hybrid DFT (HSE06) predicts that hexagonal close-packed manganese (at 10 GPa, started as hcp) has a calculated band gap of 0.0 eV. Experiment gives Mn (P4132) at ambient pressure a band gap of 0 eV (a metal, no gap).
HISS gives monoclinic LiLaAu2Zn2 [C2/m] a density of states within about 0.2 eV of the Fermi level of 0.445 states/eV per atom.
HSEsol predicts that orthorhombic Pt2FePd [Imm2] has a calculated band gap of 0.0 eV.
DFT (r2SCAN) predicts that tetragonal Mg2HfTiIr2Zn2 [P-4m2] has a volume of 16 Å³/atom.
HSE06@PBE predicts that monoclinic La2AlLuO6 [Pm] (+2% uniaxial strain along [001]) has a calculated band gap of 5.0 eV.
DFT-PBEsol predicts that hexagonal LiBa2AuAs2 [P-6m2] (remark: without LO-TO splitting) has a top optical phonon of 355 cm-1.
mBEEF gives monoclinic NbMo4PtAl2 [Pm] an energy of formation of -0.3 eV/atom.
TASK predicts that Cu2Sb-type manganese aluminum germanide (-0.5% uniaxial strain along [100]) has a net moment of 1.0 μB/atom. In the lab, unstrained MnAlGe (Cu2Sb type, P4/nmm) shows a saturation moment per atom of 0.567 μB (spontaneous moment).
DFT (r2SCAN) predicts that monoclinic MgZn3Hg2S2Se4 [Cm] has a mean distance from the Hg site to its 4 nearest neighbours of 2.640 Å.
DFT (r2SCAN) predicts that trigonal AuAgCl6 [P312] (at 0.5 GPa) has a volume of 23 Å³/atom.
DFT-PBEsol gives hexagonal ZrPo [P63/mmc] (+1% uniaxial strain along [1-100]) a lowest optical phonon at the zone centre (negative if imaginary) of 92.51 cm⁻¹.
DFT (r2SCAN) predicts that FeIr4 [C2/m] (-2% biaxial strain in the (001) plane) has a calculated band gap of 0.0 eV.